Computed values

When Au2AgZn [P4/mmm] is calculated with PET-MAD-S 1.6 (machine-learned potential), the formation energy is -0.15 eV atom⁻¹.
When Ga$_7$Ni$_5$Sc [Imm2] is calculated with GGA-PBEsol, the formation energy is -0.49 eV atom⁻¹.
We ran r2SCAN+rVV10 on Pb$_2$HgBr$_4$ [C2/m] and found that its formation energy is -0.99 eV atom⁻¹.
When MnSc$_3$C$_3$ [Cmcm] is calculated with BEEF-vdW (remark: doubtful: it includes the strain energy of another functional's geometry), the formation energy is -0.50 eV atom⁻¹.
When Au$_2$Ca$_4$Ge [R$\bar{3}$m] is calculated with r²SCAN, the formation energy is -0.72 eV atom⁻¹.
We ran HSE on NiBaGe$_2$ [R$\bar{3}$m] (remark: doubtful: it includes the strain energy of another functional's geometry) and found that its formation energy is -0.52 eV atom⁻¹.
We ran vdW-DF2 on SrCaPd2CuGe3 [P1] (remark: doubtful: it includes the strain energy of another functional's geometry) and found that its formation energy is -0.50 eV atom⁻¹.
When MnFeAs [F-43m] is calculated with r²SCAN (remark: doubtful), the formation energy is -0.08 eV atom⁻¹.
When Zr$_3$MgN$_4$ [I4/mmm] is calculated with vdW-DF-cx (remark: doubtful: it includes the strain energy of another functional's geometry), the formation energy is -2.03 eV atom⁻¹.
When RuFrF$_6$ [R$\bar{3}$m] is calculated with GGA-PBEsol, the formation energy is -2.14 eV atom⁻¹.
When FeGa3 [P42/mnm] is calculated with GGA-PBEsol, the formation energy is -0.28 eV atom⁻¹. In experiments on it, the formation enthalpy is -99.2 kJ/mol (powder, 298 K, direct synthesis calorimetry).
When A15 SnTa$_3$ is calculated with r2SCAN+rVV10 (remark: doubtful: it includes the strain energy of another functional's geometry), the formation energy is -0.10 eV atom⁻¹.
When NbTa$_{11}$Se$_{48}$I$_4$ [P2] is calculated with PET-OMat-S (machine-learned potential), the formation energy is -0.55 eV atom⁻¹.
We ran PET-OMAD-S (machine-learned potential) on In2Ga3AsSb4 [Imm2] and found that its formation energy is -0.11 eV atom⁻¹.
When Al2B2P3Sb [R3m] is calculated with GGA-PBEsol, the formation energy is -0.13 eV atom⁻¹.
When Ag$_8$V$_5$Ti [Amm2] is calculated with r²SCAN (remark: doubtful), the formation energy is 0.24 eV atom⁻¹.
We ran HSE on GaNiRuV [I$\bar{4}$m2] (remark: doubtful: it includes the strain energy of another functional's geometry) and found that its formation energy is -0.47 eV atom⁻¹.
We ran HSE on ordered CdSe$_{0.6}$Te$_{0.4}$ [R3m] and found that its formation energy is -0.68 eV atom⁻¹.
When MoNb$_2$Zr [P4/mmm] is calculated with HSE (remark: doubtful: it includes the strain energy of another functional's geometry), the formation energy is 0.00 eV atom⁻¹.
We ran GGA-PBEsol on RhV$_2$C [P6$_3$/mmc] and found that its formation energy is -0.54 eV atom⁻¹.
When Zn$_2$MgSrF$_8$ [Cmmm] is calculated with HSE, the formation energy is -3.13 eV atom⁻¹.
When Sb$_3$As$_5$Se$_{12}$ [Pm] is calculated with PBEsol+D3 (remark: doubtful: it includes the strain energy of another functional's geometry), the formation energy is -0.12 eV atom⁻¹.
When monoclinic RbCdSbBr2Cl4 [C2] is calculated with GGA-PBEsol, the formation energy is -1.20 eV atom⁻¹.
We ran HSE on D022 Ni$_3$Mo [I4/mmm] (remark: doubtful: it includes the strain energy of another functional's geometry) and found that its formation energy is 0.11 eV atom⁻¹.
We ran GGA-PBEsol on Sr$_3$BaSb$_4$O$_{14}$ [Amm2] and found that its formation energy is -2.11 eV atom⁻¹.
When Ti$_2$N$_2$S [Cmc2$_1$] is calculated with optB88-vdW (remark: doubtful: it includes the strain energy of another functional's geometry), the formation energy is -1.48 eV atom⁻¹.
When InAlTe3 [Cc] is calculated with HSE, the formation energy is -0.51 eV atom⁻¹.
When La$_3$NTe$_3$ [C2/m] is calculated with BEEF-vdW (remark: doubtful: it includes the strain energy of another functional's geometry), the formation energy is -1.63 eV atom⁻¹.
When MgCu2SnSe4 [P-42m] is calculated with MACE-MPA-0 (machine-learned potential), the formation energy is -0.52 eV atom⁻¹.
We ran GGA-PBEsol on AgRu$_5$Sc$_6$ [Immm] and found that its formation energy is -0.51 eV atom⁻¹.
When Sc$_2$Ge$_2$O$_7$ [Fd$\bar{3}$m] is calculated with GGA-PBEsol, the formation energy is -2.67 eV atom⁻¹.
When GaY$_8$Se$_4$S$_3$ [R$\bar{3}$m] is calculated with GGA-PBEsol, the formation energy is -1.84 eV atom⁻¹.